Crystal	Space group	System	experiment	Theory	Remark	Result
SrCaNF	R3m	Nd on Ca's site, in the growth that favours it most	-	r2SCAN with HSE06 band edges	-	formation energy ΔE_f with the Fermi level at the center of the bandgap -0.15 eV
ordered In0.5Ga0.5As	-	H_i diffusion, ordered zinc-blende, charge state +1	-	r2SCAN	-	migration energy E_m parallel to [0 1 0] 0.65 eV
cobalt tantalum sulfide CoTaS4	Pmn21	-	-	r2SCAN+rVV10	-	Co–S nearest-neighbor distance 2.22 Å; Ta–S nearest-neighbor distance 2.29 Å
ZnSnSb2	I-42d	interstitial H, in the growth that favours it most	-	r2SCAN+rVV10 with HSE06 band edges	-	formation energy ΔE_f with the Fermi level at the center of the bandgap 1.78 eV
HfSiO4	-	Ag_i diffusion, zircon-type, charge state +1	-	RPA+ on r2SCAN's orbitals	this method missed its lab check	migration energy E_m parallel to [0 0 1] 0.03 eV
Bi2Pt2O7	Fd-3m	O vacancy, site 8a at 0.12 0.12 0.12, in equilibrium with the phases into which the crystal would decompose	-	r2SCAN with HSE06 band edges	further charges may be stable	formation energy ΔE_f with the Fermi level at the center of the bandgap 0.20 eV
copper tungsten oxide Cu2WO4	P-1	-	Cu2WO4 (P1): band gap 1.97 eV (powder, diffuse reflectance)	r2SCAN	-	theoretical bandgap 1.30 eV
V2O5	Pnma	F on O's site, site 4c at 0.29 0.25 0.88	-	r2SCAN+rVV10 with HSE06 band edges	-	no. of unpaired e⁻ (charge +1) 0.00; no. of unpaired e⁻ (charge 0) 1
copper indium aluminum selenide Cu2InAlSe4	I-4	Ni on the Cu site (Ni_Cu), at (0, 0, 0), Wyckoff 2a	-	r2SCAN with HSE06 band edges	-	no. of unpaired e⁻ (charge +1) 2; no. of unpaired e⁻ (charge 0) 1
calcium scandium titanium oxide CaSc2TiO6	R3	N on the O site (N_O), site multiplicity 9, Wyckoff letter b, coordinates 0.02, 0.33, 0.12	-	DD-RSH-CAM	-	E(2+/3+) - E_VBM 2.59 eV; E_CBM - E(2+/3+) 4.06 eV; E(1-/0) - E_VBM 3.00 eV; E_CBM - E(1-/0) 3.64 eV
yttrium tungsten oxide Y2WO6	P212121	(001) slab, O-terminated, with O beneath, from the bulk band edges	-	r2SCAN	-	IP 8.12 eV
strontium gallium oxide SrGa2O4	P21	small hole polaron	-	r2SCAN	-	self-trapping energy 1.02 eV; level position above the VBM 2.37 eV; structural distortion energy ΔE_dist 1.35 eV; hopping barrier 0.49 eV